Sr6Ni4Ga2O17 (C222_1, no. 20), spin-unpolarized by r2SCAN+U → average volume per atom 12 Å³/atom
Zr2As (I4/mmm, no. 139) by DFT-r2SCAN → average volume per atom 20 Å³/atom
Zn2GaSe3Br (P1, no. 1) by r2SCAN+rVV10 → average volume per atom 24 Å³/atom
TlInCl6 (R-3, no. 148) by r2SCAN+rVV10 → average volume per atom 25 Å³/atom
PbMgZrF8 (C2/c) by DFT-r2SCAN → average volume per atom 12 Å³/atom
BaAuSi (Immm, no. 71) by DFT-r2SCAN → average volume per atom 28 Å³/atom
alpha-quartz SiO2 (P3221) by DFT-r2SCAN → average volume per atom 13 Å³/atom [observed: volume 12.58 Å³/atom (298 K, diffraction)]
Rb2BaHgF6 (P21) by DFT-r2SCAN → average volume per atom 20 Å³/atom
Li11Ir7Pt4Ga22 (I4/mmm) by DFT-r2SCAN → average volume per atom 14 Å³/atom
rock-salt CaTe (Fm-3m) by r2SCAN+rVV10 → average volume per atom 32 Å³/atom [observed: volume 31.93 Å³/atom (diffraction)]
rhombohedral LaAlO3 by DFT-r2SCAN → average volume per atom 11 Å³/atom [observed: volume 10.85 Å³/atom (diffraction)]
chalcopyrite AgInSe2 by r2SCAN+rVV10 → average volume per atom 28 Å³/atom [observed: volume 27.27 Å³/atom (diffraction)]
Pt4TlAs4P2 (Cc) by DFT-r2SCAN → average volume per atom 19 Å³/atom
Na3Ca2BiO6 (Fddd, no. 70) by r2SCAN+rVV10 → average volume per atom 13 Å³/atom [observed: volume 13.41 Å³/atom (294 K, diffraction)]
Ba3V2O8 (R-3m, no. 166) by DFT-r2SCAN → average volume per atom 16 Å³/atom [observed: volume 15.88 Å³/atom (diffraction)]
NaBaPO4 (P3m1) by DFT-r2SCAN → average volume per atom 14 Å³/atom
Sr6Sb2O11 (P1) by DFT-r2SCAN → average volume per atom 16 Å³/atom
Mo2C (Pbcn) by DFT-r2SCAN → average volume per atom 12 Å³/atom
NiRh2Sb3Te3 (P2_1/c, no. 14) by DFT-r2SCAN → average volume per atom 23 Å³/atom
Mo3P7 (Im-3m, no. 229) by DFT-r2SCAN → average volume per atom 15 Å³/atom
K2H2TeO5 (P-1, no. 2) by DFT-PBEsol → average volume per atom 15 Å³/atom
LaEu2O4Br (R-3m, no. 166) by DFT-r2SCAN → average volume per atom 18 Å³/atom
KLaCu4 (P6/mmm) by DFT-PBE → average volume per atom 24 Å³/atom
ThOSe (P4/nmm, no. 129) by r2SCAN+rVV10 → average volume per atom 19 Å³/atom [observed: volume 19.10 Å³/atom (diffraction)]
Ti3SnH (Pm-3m, no. 221) by r2SCAN+rVV10 → average volume per atom 14 Å³/atom
SrSi2O5 (Pmn21) by DFT-r2SCAN → average volume per atom 14 Å³/atom
BaAc3 (Pm-3m, no. 221) by DFT-PBE → average volume per atom 48 Å³/atom
ScZr2Te6 (P-31m) by DFT-PBE → average volume per atom 32 Å³/atom
Sr2PdAs2 (Immm, no. 71) by DFT-r2SCAN → average volume per atom 25 Å³/atom
MnOBr (Pmmn, no. 59) by r2SCAN+rVV10 → average volume per atom 18 Å³/atom
CaNd8S9F8 (Amm2, no. 38) by DFT-r2SCAN → average volume per atom 19 Å³/atom
BiScGeTe4 (C2/m, no. 12) by r2SCAN+rVV10 → average volume per atom 32 Å³/atom